1T-HfS2 in P-3m1, trigonal
functional: HSE06@PBE
computed smallest direct gap: 2.792 eV

Co3Ag3Sn2 in R3m
functional: r²SCAN
density of states within about 0.2 eV of the Fermi level: 0.481 states/eV per atom
spin polarisation near the Fermi level: -35.32 %
largest spin moment on one atom: 1.902 μB

rhombohedral LuInGa2O6 in R3, rhombohedral, (0001) in-plane biaxial strain of +1.6%
functional: revPBE+D3(BJ)
computed band gap: 2.41 eV

rhombohedral MgZnSn2O6 in R3, rhombohedral, (0001) in-plane biaxial strain of +1.2%
functional: PBEsol
lattice constant a: 5.357 Å
lattice constant c: 13.96 Å
density: 6.075 g/cm³
mean distance to the nearest neighbour: 2.050 Å
shortest distance from Mg to its first shell of neighbours: 2.070 Å
longest distance from Mg to its first shell of neighbours: 2.200 Å

BaHf3O6 in R32
functional: PBE
remark: doubtful: it includes the strain energy of another functional's geometry
formation energy: -2.94 eV per atom

rock-salt SrTe in Fm-3m, cubic
functional: PBE+D3
mean electronic relative permittivity: 6.058
long-wavelength refractive index (mean over directions): 2.461
birefringence (extraordinary less ordinary index): 0.000
expt.: refractive index 2.408 (at 589 nm)

monoclinic GdNb3O9 in C2/m, monoclinic
functional: PBE+U
net magnetic moment: 0.54 μB per atom

rhombohedral MgSnAs2 in R3m, rhombohedral, uniaxial strain ∥ [11-20]: -1.5%
functional: PBEsol
mean transverse strain: 0.514 %

zinc-blende ZnS, (111) in-plane biaxial strain of +1%
functional: r²SCAN
volume: 19.8 Å³ per atom
expt.: unstrained ZnS (F-43m): volume 19.84 Å³/atom (diffraction)

InAl2GaSe6, nanosheet
functional: PBE+D3(BJ)
remark: doubtful
ionization potential: 5.77 eV

thortveitite-type In2Ge2O7 in C2/m, +2% uniaxial strain along [010]
functional: PBEsol
lattice constant a: 6.612 Å
lattice constant b: 9.046 Å
lattice constant c: 4.933 Å
density: 5.611 g/cm³
mean distance to the nearest neighbour: 1.826 Å
shortest distance from In to its first shell of neighbours: 2.133 Å
expt.: In2Ge2O7 (C2/m): a = 6.647, b = 8.773, c = 4.918 Å (300 K, X-ray diffraction, on the paper's own axes)

monoclinic InGa2Al2As5 in Cm, monoclinic, (001) in-plane biaxial strain of -2%
functional: PET-OMAD-S (machine-learned potential)
energy relative to the unstrained cell: 6.481 meV/atom
mean in-plane stress, positive in tension: -2.227 GPa

Rb2KVF6 in Fm-3m, -3.6% uniaxial strain along [111], other dimensions held
functional: PBEsol
net magnetic moment: 0.20 μB per atom

cubic Mo2Al in Fm-3m, cubic
functional: EAM (force field)
volume: 18.6 Å³ per atom

cubic PbNdZnTaO6 in F-43m, cubic, pressurized to 5 GPa
functional: PBE
net magnetic moment: 0.30 μB per atom

Ge3Si2 in R-3m, +2.4% biaxial strain in the (0001) plane, other dimensions held
functional: PBEsol
energy relative to the unstrained cell: 14.42 meV/atom
mean in-plane stress, positive in tension: 4.332 GPa

hexagonal NaPbSi in P63/mmc, hexagonal
functional: PBEsol
volume: 22.8 Å³ per atom

corundum-type Ti2O3 in R-3c, rhombohedral, (0001) in-plane biaxial strain of +3%
functional: PBEsol
strain normal to the (0001) plane: -3.142 %

alpha-Ga, uniaxial strain ∥ [010]: -1.6%
functional: PBEsol
longest distance from Ga to its first shell of neighbours: 2.774 Å
mean transverse strain: 0.441 %

MoSeTe, nanosheet, in-plane εxx = εyy = +1%
functional: PBE
remark: without LO-TO splitting
highest zone-center phonon frequency: 313 cm⁻¹

SnWS4 in Imma
functional: MACE-MPA-0 (machine-learned potential)
remark: without LO-TO splitting
highest zone-center phonon frequency: 311 cm⁻¹

rock-salt PbSe
functional: PBEsol
lattice constant a: 6.103 Å
density: 8.363 g/cm³
mean distance to the nearest neighbour: 3.051 Å
expt.: a = 6.15 Å (300 K), density 8.269 g/cm³ (clausthalite, X-ray)

cubic CaSrSn2Se6 in Fm-3m, cubic
functional: vdW-DF
density of states within about 0.2 eV of the Fermi level: 0.517 states/eV per atom

trigonal ScInAlN3 in P3m1, trigonal, +1% biaxial strain parallel to (0001), zero out-of-plane strain
functional: PBEsol
mean distance to the nearest neighbour: 2.186 Å
shortest distance from N to its first shell of neighbours: 2.124 Å
longest distance from N to its first shell of neighbours: 2.323 Å

monoclinic W3TaGe2Si6 in C2/m, monoclinic
functional: SevenNet-l3i5 (machine-learned potential)
bulk modulus: 213 GPa

TiTa2NbC4 in Cmmm, -0.8% biaxial strain in the (001) plane
functional: MACE-MPA-0 (machine-learned potential)
volume: 10.9 Å³ per atom

monoclinic LaYLu2O6 in Pm, monoclinic, uniaxial strain ∥ [100]: +1%
functional: revTPSS
hole mass (harmonic mean over directions): 0.975 m_e
energy relative to the unstrained cell: -1.964 meV/atom
uniaxial stress, positive in tension: 1.247 GPa

NbMoSe2Te2, sheet
functional: PET-OMAD-S (machine-learned potential)
formation energy: -0.50 eV per atom

orthorhombic Sn3Ge3Si2 in Pmm2, orthorhombic, uniaxial strain ∥ [010]: -1%
functional: PBE+D3(BJ)
volume: 26.7 Å³ per atom

cubic Rb4HfSe4 in P-43m, cubic
functional: optB88-vdW
remark: doubtful
hole mass (harmonic mean over directions): 4.932 m_e

monoclinic MgZnO2 in Cm, monoclinic, (001) in-plane biaxial strain of -1.5%
functional: PBE+D3(BJ)
mean electron effective mass: 0.26 electron masses

orthorhombic TaNiGe2Si2 in F222, orthorhombic
functional: PBE
volume: 15.0 Å³ per atom